{"compound": "Sc5Sb2", "space_group": "Cmcm", "system": "compare: mixture", "method": "RPBE", "RPBE equilibrium volume [Å^3/atom]": 24.33, "energy of formation E_f at the RPBE level [eV per atom]": -0.633, "maximum local magnetic moment (RPBE) [Bohr magnetons]": 0.25}
{"compound": "Ta₂NiRh₅", "space_group": "Pbam, no. 55", "system": "compare: elements", "method": "RPBE", "RPBE equilibrium volume [Å^3/atom]": 14.65, "energy of formation E_f at the RPBE level [eV per atom]": -0.561}
{"compound": "GaZr₄N₃", "space_group": "P6₃/mmc, no. 194", "system": "compare: mixture", "method": "RPBE", "RPBE equilibrium volume [Å^3/atom]": 14.42, "energy of formation E_f at the RPBE level [eV per atom]": -1.314}
{"compound": "Heusler LaCu₂In", "system": "compare: mixture", "method": "RPBE", "RPBE equilibrium volume [Å^3/atom]": 21.30, "energy of formation E_f at the RPBE level [eV per atom]": -0.279, "experimental value": "volume 20.14 Å³/atom (diffraction)"}
{"compound": "LaZnGa", "space_group": "P6₃/mmc, no. 194", "system": "compare: structure", "method": "RPBE", "RPBE equilibrium volume [Å^3/atom]": 24.42, "energy of formation E_f at the RPBE level [eV per atom]": -0.534}
{"compound": "Ti₂S", "space_group": "Pnnm, no. 58", "system": "compare: elements", "method": "RPBE", "RPBE equilibrium volume [Å^3/atom]": 15.07, "energy of formation E_f at the RPBE level [eV per atom]": -0.998, "experimental value": "volume 14.72 Å³/atom (diffraction)"}
{"compound": "Ag₁₇In₉", "space_group": "Cm, no. 8", "system": "compare: mixture", "method": "RPBE", "RPBE equilibrium volume [Å^3/atom]": 20.73, "energy of formation E_f at the RPBE level [eV per atom]": -0.029}
{"compound": "Li₂AuSb", "space_group": "F4̄3m, no. 216", "system": "compare: elements", "method": "RPBE", "RPBE equilibrium volume [Å^3/atom]": 18.63, "energy of formation E_f at the RPBE level [eV per atom]": -0.524, "experimental value": "volume 16.71 Å³/atom (diffraction)"}
{"compound": "Ag2CuSbTe4", "space_group": "I-42m", "system": "compare: mixture", "method": "RPBE", "RPBE equilibrium volume [Å^3/atom]": 33.56, "energy of formation E_f at the RPBE level [eV per atom]": -0.061}